Task: estimate the r2SCAN meta-GGA result for BaBiAsO6 [P312] (remark: doubtful).
Answer: hole mass (harmonic mean over directions) 5.601 m_e

Q: What does GLLB-SC give for tetragonal perovskite BaTiO<sub>3</sub>?
A: The calculated smallest direct gap is 4.122 eV.
As measured, it has a smallest direct gap of 3.05 eV (tetragonal, single crystal, 298 K, from k^2 extrapolation, optical absorption edge).

Q: What does HSE12 give for Zr4TiMg5 [P4/mmm]?
A: The density of states within about 0.2 eV of the Fermi level is 0.315 states/eV per atom.

Task: estimate the OFR2 result for tetragonal Ni<sub>3</sub>Pd [I4/mmm] (NSP calculation) (remark: doubtful: it includes the strain energy of another functional's geometry).
Answer: energy relative to the ferromagnetic start 81.16 meV per Ni atom

Task: estimate the rev-vdW-DF2 result for trigonal Hf<sub>3</sub>S<sub>5</sub>Te [P31m].
Answer: elastic constant C13 7.08 GPa, elastic constant C33 31.87 GPa, elastic constant C44 9.39 GPa and Poisson's ratio (Hill average) 0.211

Q: What does r2SCAN meta-GGA give for SrAsH [R3m] (+1.5% biaxial strain in the (0001) plane, other dimensions held)?
A: The hole mass (harmonic mean over directions) is 0.294 m_e, the median energy of the optical transitions is 4.629 eV, the energy relative to the unstrained cell is 2.647 meV/atom and the mean in-plane stress, positive in tension is 1.298 GPa.

Task: estimate the MACE-MPA-0 (machine-learned potential) result for orthorhombic Y<sub>3</sub>Fe<sub>3</sub>Sn [Cmcm].
Answer: shear modulus (Hill average) 36.11 GPa, Young's modulus (Hill average) 92.52 GPa, Poisson's ratio (Hill average) 0.281, longitudinal speed of sound in a polycrystal 4.344 km/s, transverse speed of sound in a polycrystal 2.396 km/s and elastic Debye temperature 288.8 K

Task: estimate the PBEsol+DMFT result for monoclinic ordered Mo<sub>0.5</sub>W<sub>0.5</sub>Pt<sub>2</sub> [C2/m] (-1.6% (100) biaxial strain).
Answer: largest lasting moment of a d shell in the paramagnet 0.141 μB, largest instantaneous moment of a d shell 1.772 μB and mass enhancement of the quasiparticles 1.042

Task: estimate the DFT (PBEsol) result for orthorhombic Cu<sub>2</sub>Au<sub>3</sub>Sn [Cmmm].
Answer: volume 16.1 Å³/atom

Task: estimate the DFT (PBEsol) result for tetragonal ordered MgSe<sub>0.5</sub>S<sub>0.5</sub> [P-4m2] (-1% uniaxial strain parallel to [100]).
Answer: energy relative to the unstrained cell 0.368 meV/atom and uniaxial stress, positive in tension -0.480 GPa

Task: estimate the rMS-RPBEl result for Mn2FeSn [P4/mmm] (remark: doubtful).
Answer: formation energy -0.01 eV/atom

Task: estimate the SevenNet-0 (machine-learned potential) result for trigonal Hf<sub>4</sub>Sb<sub>2</sub>AsP [P-3m1].
Answer: lowest optical phonon at the zone centre (negative if imaginary) 44.55 cm⁻¹

Task: estimate the r2SCAN meta-GGA result for tetragonal Rb<sub>2</sub>TeCl<sub>4</sub>Br<sub>2</sub> [I4/mmm] (-0.8% uniaxial strain parallel to [110]).
Answer: hole mass (harmonic mean over directions) 1.335 m_e, energy relative to the unstrained cell 0.139 meV/atom and uniaxial stress, positive in tension -0.121 GPa

Q: What does PET-MAD-S 1.6 (machine-learned potential) give for gamma-Ba<sub>4</sub>Ta<sub>2</sub>O<sub>9</sub> [P6<sub>3</sub>/m] (-1.2% uniaxial strain parallel to [1-100])?
A: The volume is 17.6 Å³/atom.
In experiments on unstrained Ba4Ta2O9 (P63/m), the volume is 17.83 Å³/atom (diffraction).

Task: estimate the DFT (PBEsol) result for spinel MgV<sub>2</sub>O<sub>4</sub> [Fd-3m] (remark: not the ground state).
Answer: volume 10.4 Å³/atom
In the lab, it shows a volume of 10.66 Å³/atom (diffraction).

Task: estimate the DFT (PBEsol) result for tetragonal Ni<sub>2</sub>W<sub>2</sub>Si<sub>3</sub>Ge [P4mm].
Answer: formation energy -0.09 eV/atom

Task: estimate the DFT (PBEsol) result for rhombohedral EuCa<sub>6</sub> [R-3].
Answer: volume 39.9 Å³/atom

Q: What does HSE12s+SOC give for C6H8Cl2N2Pt [P2/c]?
A: The calculated band gap is 3.24 eV.

Task: estimate the HSE06@PBE result for trigonal ordered AlSe<sub>0.5</sub>S<sub>0.5</sub> [P-3m1].
Answer: calculated band gap 1.98 eV

Task: estimate the PET-MAD-S 1.6 (machine-learned potential) result for monoclinic K<sub>2</sub>CaTiSe<sub>4</sub> [P2/m].
Answer: bulk modulus 40 GPa

Task: estimate the HISS result for ZrCoSi [Pnma] (+3% biaxial strain in the (100) plane).
Answer: density of states within about 0.4 eV of the Fermi level 0.430 states/eV per atom, energy relative to the unstrained cell 30.06 meV/atom and mean in-plane stress, positive in tension 10.65 GPa

Task: estimate the PET-OMat-S (machine-learned potential) result for rhombohedral K<sub>4</sub>BeAsP [R3m].
Answer: elastic constant C44 4.67 GPa, Poisson's ratio (Hill average) 0.288, longitudinal speed of sound in a polycrystal 3.784 km/s, transverse speed of sound in a polycrystal 2.063 km/s and elastic Debye temperature 211.6 K

Q: What does rVV10 give for monoclinic C<sub>5</sub>H<sub>4</sub>N<sub>2</sub>O<sub>2</sub> [P2<sub>1</sub>/m] (under an applied pressure of 4 GPa)?
A: The lowest optical phonon at the zone centre (negative if imaginary) is 49.97 cm⁻¹.

Task: estimate the BLYP result for monoclinic Bi<sub>2</sub>YS<sub>4</sub>I [C2/m] (remark: doubtful: it includes the strain energy of another functional's geometry).
Answer: formation energy -0.88 eV/atom